{"compound": "ZnBeSe2", "space_group": "R3m", "system": "+0.5% (0001) biaxial strain", "method": "PBEsol", "mean atomic volume [Å^3/atom]": 20}
{"compound": "AgKCl2", "space_group": "P4/mmm", "method": "PET-OMAD-S (machine-learned potential)", "mean atomic volume [Å^3/atom]": 25}
{"compound": "zinc-blende ZnSe", "space_group": "F-43m", "method": "PBE", "effective mass of electrons [m_0]": 0.09, "experimental value": "electron mass 0.13 m_e"}
{"compound": "layered CoLiO2", "space_group": "R-3m", "system": "at 5 GPa", "method": "PBEsol", "change in cell volume [%]": -2.970}
{"compound": "AlB2-type HfB2", "space_group": "P6/mmm", "system": "at 7.5 GPa", "method": "r²SCAN", "ρ(300 K) [micro-ohm cm]": 4, "experimental value": "HfB2 (P6/mmm) at ambient pressure: resistivity 10 μΩ cm"}
{"compound": "PtIrW2", "space_group": "Pmm2", "method": "r²SCAN", "enthalpy of formation [eV/atom]": -0.3}
{"compound": "ordered Mg0.5Zn0.5Se", "space_group": "R-3m", "method": "r2SCAN+rVV10", "remark": "doubtful", "mh* (harmonic average over directions) [m_0]": 0.542}
{"compound": "alpha-Sn", "space_group": "Fd-3m", "system": "-2% (001) biaxial strain", "method": "PET-OMAD-S (machine-learned potential)", "mean atomic volume [Å^3/atom]": 34, "experimental value": "unstrained Sn (Fd-3m): volume 34.19 Å³/atom (diffraction)"}